Computed values

[r²SCAN] BaCuIrAs₂ [I4̄m2]: energy of formation = -0.61 eV per atom
[rev-vdW-DF2] germanium carbide [P6̄m2]: energy of formation = 1.54 eV per atom
[SevenNet-0+D3(BJ) (machine-learned potential)] SrLaScO₄ [I4mm]: energy of formation = -3.40 eV per atom
[GGA-PBE] Hf₇NbC₄ [R3m]: energy of formation = -0.68 eV per atom
[GGA-PBEsol] Hg₂PCl [R3m]: energy of formation = -0.14 eV per atom
[GGA-PBE] MoWO₅ [Amm2]: energy of formation = -1.99 eV per atom
[PET-OMat-S (machine-learned potential)] Hf2Ti2CN3 [R3m]: energy of formation = -1.58 eV per atom
[PET-OMAD-S+D3(BJ) (machine-learned potential)] ZrPtS4 [P2/c]: energy of formation = -1.02 eV per atom
[revPBE] Mg₃PdCu₈ [P4̄m2] (remark: doubtful: it includes the strain energy of another functional's geometry): energy of formation = -0.14 eV per atom
[SevenNet-l3i5+D3(BJ) (machine-learned potential)] BaSnTi₂O₆ [Amm2]: energy of formation = -2.75 eV per atom
[PBE+U] K₄Cr₂O₅ [C2/c]: energy of formation = -1.80 eV per atom
[MS2] ZrVN₂ [P6̄m2] (remark: doubtful: it includes the strain energy of another functional's geometry): energy of formation = -1.32 eV per atom
[r²SCAN] Mg₂Zn₃O₅ [Imm2] (remark: doubtful: it includes the strain energy of another functional's geometry): energy of formation = -2.16 eV per atom
[GGA-PBE] GeVCSn [Pmm2]: energy of formation = 0.53 eV per atom
[r²SCAN] α-Sr₃P₂O₈ [R3̄m]: energy of formation = -3.17 eV per atom [lab value: formation enthalpy = -987.3 kcal/mol (298 K)]
[GGA-PBE] SmLaCrGa₆ [F4̄3m]: energy of formation = -0.46 eV per atom
[r2SCAN+rVV10] MgTi₂S₂Se₂ [C2/m] (remark: doubtful: it includes the strain energy of another functional's geometry): energy of formation = -1.52 eV per atom
[GGA-PBEsol] CrTiNbN₃ [P3̄m1], P-3m1 order with 33% unlike pairs: energy of formation = -1.24 eV per atom
[r²SCAN] K₅NaSe₃ [P6̄2m] (remark: doubtful: it includes the strain energy of another functional's geometry): energy of formation = -1.11 eV per atom
[r²SCAN] Pr₂ZnTiO₆ [Fm3̄m] (remark: doubtful: it includes the strain energy of another functional's geometry): energy of formation = -3.05 eV per atom
[r²SCAN] MnP-type rhodium germanide (remark: doubtful: it includes the strain energy of another functional's geometry): energy of formation = -0.56 eV per atom [lab value: formation enthalpy = -110 kJ/mol (by direct synthesis calorimetry)]
[GGA-PBE] Pd₄GeSi₃ [Pm] (remark: doubtful: it includes the strain energy of another functional's geometry): energy of formation = -0.47 eV per atom
[SevenNet-0 (machine-learned potential)] La₂YAl₃O₉ [Cmmm]: energy of formation = -3.30 eV per atom
[GGA-PBEsol] HfZr4S10 [R-3m] (remark: doubtful: it includes the strain energy of another functional's geometry): energy of formation = -1.32 eV per atom